{"compound": "rhombohedral Y2MgBe4S", "space_group": "R-3m", "method": "r²SCAN", "formation energy [eV per atom]": -0.56}
{"compound": "orthorhombic Gd6PdGa2", "space_group": "Immm", "method": "r²SCAN", "formation energy [eV per atom]": -0.48}
{"compound": "tetragonal LaRuGe3", "space_group": "I4mm", "method": "GGA-PBE", "formation energy [eV per atom]": -0.62}
{"compound": "tetragonal Rb2CrSnCl6", "space_group": "I4/m", "method": "r2SCAN+U+rVV10", "formation energy [eV per atom]": -1.66}
{"compound": "orthorhombic Li2CrHO2", "space_group": "Immm", "method": "r²SCAN", "formation energy [eV per atom]": -1.77}
{"compound": "monoclinic Co2Pt4Ga", "space_group": "C2/m", "method": "r²SCAN", "formation energy [eV per atom]": -0.28}
{"compound": "hexagonal Sr2Ag2I", "space_group": "P-6m2", "method": "r²SCAN", "formation energy [eV per atom]": -0.77}
{"compound": "monoclinic Ta4V2Ni3Si3", "space_group": "Pm", "method": "r²SCAN", "formation energy [eV per atom]": -0.51}
{"compound": "orthorhombic Na3TiF8", "space_group": "Cmcm", "method": "r²SCAN", "formation energy [eV per atom]": -3.07}
{"compound": "CsBi", "space_group": "P41", "method": "GGA-PBE", "formation energy [eV per atom]": -0.36}
{"compound": "orthorhombic LuPtGa2", "space_group": "Cmcm", "system": "treated as non-magnetic", "method": "GGA-PBE", "formation energy [eV per atom]": -0.88}
{"compound": "LaOSe", "space_group": "P21/c", "method": "r2SCAN+rVV10", "formation energy [eV per atom]": -2.81}
{"compound": "monoclinic AsSeI", "space_group": "P2_1/m", "method": "GGA-PBE", "formation energy [eV per atom]": -0.19}
{"compound": "monoclinic KTi2F7", "space_group": "C2/c", "method": "r2SCAN+U", "formation energy [eV per atom]": -3.59}
{"compound": "trigonal CuCoF6", "space_group": "P-31c", "method": "r2SCAN+U", "formation energy [eV per atom]": -1.89}
{"compound": "monoclinic PbV2O6", "space_group": "C2/m", "method": "r2SCAN+rVV10", "formation energy [eV per atom]": -2.33, "experiment": "PbV2O6 (Pnma): formation enthalpy -1842 kJ/mol (room-temperature solution calorimetry)"}
{"compound": "Ca2VTcO6", "space_group": "P21/c", "method": "r2SCAN+U", "formation energy [eV per atom]": -2.73}
{"compound": "orthorhombic La2GaGe2", "space_group": "Amm2", "method": "r²SCAN", "formation energy [eV per atom]": -0.88}
{"compound": "half-Heusler TiCoAs", "method": "r²SCAN", "formation energy [eV per atom]": -0.86}
{"compound": "BaB2C2", "space_group": "P4/mbm", "method": "r²SCAN", "formation energy [eV per atom]": -0.30}
{"compound": "HfFeRu4Ge2", "space_group": "R-3m", "method": "r2SCAN+rVV10", "formation energy [eV per atom]": -0.46}
{"compound": "Mn2(SO4)3", "space_group": "C2", "method": "r2SCAN+U", "formation energy [eV per atom]": -1.60, "experiment": "Mn2(SO4)3 (phase not stated): formation enthalpy -666.9 kcal/mol, or -1.701 eV/atom (298 K)"}
{"compound": "Sc3Co2CuC3", "space_group": "Cccm", "method": "r²SCAN", "formation energy [eV per atom]": -0.34}
{"compound": "Ca4SnO6", "space_group": "R-3c", "method": "r2SCAN+U", "formation energy [eV per atom]": -2.89}